DFT results

| compound | symmetry | system | method | E_vac − EF [eV] | measured |
|---|---|---|---|---|---|
| MgPd3Cu2 | - | film, in (10-10) orientation,, t_film ≈ 7 Å, surface ∥ parent {211}_cubic, outermost Cu → Au | r2SCAN | 4.90 | - |
| Ti2Sn | - | film, in (10-10) orientation,, with a thickness of about 8 Å | vdW-DF3-opt2 | 4.42 | - |
| ZrW2MoN2(110) surface | P4mm, tetragonal | slab thickness = 4.3 Å | rev-vdW-DF2 | 4.14 | - |
| α-iron disilicide(001) surface | - | slab thickness = 5.1 Å | HSE06 | 5.29 | FeSi2 (Cmce): work function 4.7 eV (film, ultraviolet photoelectron spectroscopy) |
| Mg2Y(001) surface | I41/amd, tetragonal | slab thickness = 13.8 Å | r2SCAN | 3.03 | - |
| CaIrNiP2(100) surface | I-4m2, tetragonal | slab thickness = 5.9 Å | LDA | 4.25 | - |
| Ba2NiGe | R3m | (11-20) surface, 4.3 Å film | PBEsol | 2.58 | - |
| Ca3Al2Ge4(010) surface | C2/m, monoclinic | slab thickness = 4.1 Å | HSE06 | 3.62 | - |
| Sr2Ag2Ge | C2/c | (010) surface, 8.9 Å film | HSEsol | 2.88 | - |
| HfTi3C2N2(110) surface | P4mm, tetragonal | slab thickness = 4.4 Å | r²SCAN+SOC | 2.90 | - |
| YNbN2(010) surface | Pnma, orthorhombic | slab thickness = 6.5 Å | PBEsol | 3.32 | - |
| Nb2CuCS2(11-20) surface | P3m1, trigonal | slab thickness = 8.3 Å | HSE06 | 4.59 | - |
| Cs2IrClBr5 | I4mm | (100) surface, 14.7 Å film | PBEsol | 5.86 | - |
| Zr2Ni2Sb(100) surface | P4/mbm, tetragonal | slab thickness = 10.2 Å | PBEsol | 3.63 | - |
| TiIrZnGa(110) surface | F-43m, cubic | slab thickness = 6.5 Å | MS-PBEl | 4.29 | - |
| SrMg2AuGa(100) surface | I4mm, tetragonal | slab thickness = 8.9 Å | HSEsol | 3.40 | - |